Simulation summary

α-aluminium oxide (R-3c), manganese on the aluminum site, site fraction 1/16 by r2SCAN meta-GGA => lattice constant a 4.769 Å, lattice constant c 13.03 Å, mean distance from the doped site to its 6 nearest neighbours 1.992 Å, change in volume per atom 1.227 %
ZrCoSi (P4/nmm) by r2SCAN meta-GGA => lattice constant a 3.738 Å, lattice constant c 6.399 Å, density 6.622 g/cm³, mean distance to the nearest neighbour 2.458 Å, shortest distance between two atoms 2.315 Å
Ga2 N1 P1 (R3m), aluminum on the gallium site (next to 4 N), site fraction 1/16 by r2SCAN meta-GGA => lattice constant a 3.519 Å, lattice constant c 34.73 Å, mean distance from the doped site to its 4 nearest neighbours 2.005 Å, change in volume per atom -0.544 %
Cd3 S1 Te5 Zn3 (P1) by r2SCAN meta-GGA => lattice constant a 4.357 Å, lattice constant b 7.240 Å, lattice constant c 11.63 Å
Pd2ZnIn (P4/mmm), Mg substituting for In, 1 in 8 by r2SCAN meta-GGA => lattice constant a 3.037 Å, lattice constant c 6.755 Å, mean distance from the doped site to its 14 nearest neighbours 2.952 Å, change in volume per atom -0.682 %
Fe1 Ta2 V1 (P4/mmm), zinc on the iron site, site fraction 1/8 by r2SCAN meta-GGA (remark: doubtful) => lattice constant a 3.107 Å, lattice constant c 6.247 Å, mean distance from the doped site to its 8 nearest neighbours 2.710 Å, change in volume per atom 0.561 %
Mg6 N1 O14 W3 (Cm), small pair separation by HSE06 hybrid DFT => lattice constant a 10.13 Å, lattice constant b 11.37 Å, lattice constant c 10.05 Å, shortest distance between the two N atoms 1.427 Å
AuCu2In4, (100) film, about 11 Å thick (on the ordered crystal's own axes) by DFT (PBEsol) => lattice constant a 4.294 Å, lattice constant b 9.226 Å, mean distance to the nearest neighbour 2.632 Å, height between the outermost atoms 9.977 Å
LaH3 (P63/mmc) by HSE06 hybrid DFT => lattice constant a 3.976 Å, lattice constant c 7.145 Å, density 4.818 g/cm³, mean distance to the nearest neighbour 2.253 Å, mean distance from H to its 9 nearest neighbours 2.498 Å; vs experimental value: LaH3 (phase not stated): density = 5.26 g/cm³ (described as amorphous)
B1 Ba1 Li1 O3 (P21/c), sodium on the lithium site, site fraction 1/4 by HSE06 hybrid DFT => lattice constant a 6.624 Å, lattice constant b 7.143 Å, lattice constant c 7.681 Å, mean distance from the doped site to its 5 nearest neighbours 2.252 Å, change in volume per atom 3.695 %
Nb1 Ni2 Rh1 (Pmmn), ruthenium on the rhodium site, site fraction 1/8 by r2SCAN meta-GGA => lattice constant a 4.239 Å, lattice constant b 5.263 Å, lattice constant c 4.621 Å, mean distance from the doped site to its 12 nearest neighbours 2.628 Å, change in volume per atom -0.008 %
ordered Y3CuSnSe0.5S6.5 (P3) by HSE06 hybrid DFT => lattice constant a 9.772 Å, lattice constant c 6.267 Å
Ca1 Nb3 O6 (Immm), vanadium on the niobium site (6-fold site), site fraction 1/12 by r2SCAN meta-GGA => lattice constant a 6.670 Å, lattice constant b 7.089 Å, lattice constant c 10.24 Å, mean distance from the doped site to its 6 nearest neighbours 2.104 Å, change in volume per atom -0.402 %
Ca6PtO8 (Fm-3m), N substituting for O (6-fold site), 1 in 32 by DFT (PBEsol) => lattice constant a 9.426 Å, mean distance from the doped site to its 6 nearest neighbours 2.360 Å, change in volume per atom 0.495 %
Mg1 Rh1 Zn1 Zr1 (F-43m) by r2SCAN meta-GGA => lattice constant a 6.456 Å
IrCo2 (P-3m1) by r2SCAN meta-GGA (remark: not the ground state) => lattice constant a 2.623 Å, lattice constant c 24.65 Å
Pb2 S1 Se2 Sn1 (Imm2) by HSE06 hybrid DFT => lattice constant a 4.270 Å, lattice constant b 6.051 Å, lattice constant c 12.93 Å, density 7.188 g/cm³, mean distance to the nearest neighbour 2.929 Å, shortest distance between two atoms 2.899 Å
Ni2 Si6 Ti1 (P-3m1), hafnium on the titanium site, site fraction 1/4 by r2SCAN meta-GGA => lattice constant a 3.705 Å, lattice constant c 10.76 Å, mean distance from the doped site to its 8 nearest neighbours 2.700 Å, change in volume per atom 0.999 %
Ag4In5 (C2/m), Pb substituting for In (10-fold site), 1 in 15 by DFT (PBEsol) => lattice constant a 10.59 Å, lattice constant b 3.316 Å, lattice constant c 11.79 Å, mean distance from the doped site to its 10 nearest neighbours 3.235 Å, change in volume per atom 1.585 %
Au1 Cd1 Rb1 S2 (Pcca) by HSE06 hybrid DFT => lattice constant a 13.93 Å, lattice constant b 5.789 Å, lattice constant c 7.098 Å; vs experimental value: a = 13.93, b = 5.757, c = 6.742 Å (diffraction, on the paper's own axes)
Cl2 Hg3 Te2 (I213), iodine on the tellurium site, site fraction 1/8 by r2SCAN meta-GGA => lattice constant a 9.486 Å, mean distance from the doped site to its 3 nearest neighbours 2.900 Å, change in volume per atom -0.090 %
Cu3 Sn1 (P63/mmc) by r2SCAN meta-GGA => lattice constant a 5.522 Å, lattice constant c 4.255 Å
perovskite LaZrNO2, carbon on the nitrogen site, site fraction 1/8 by r2SCAN meta-GGA => lattice constant a 5.767 Å, lattice constant b 8.531 Å, lattice constant c 5.743 Å, mean distance from the doped site to its 4 nearest neighbours 2.421 Å, change in volume per atom 0.304 %
Ca2 Li1 N1 Te1 (P4/mmm), zinc on the lithium site, site fraction 1/6 by r2SCAN meta-GGA => lattice constant a 4.911 Å, lattice constant c 4.220 Å, mean distance from the doped site to its 2 nearest neighbours 1.941 Å, change in volume per atom -0.230 %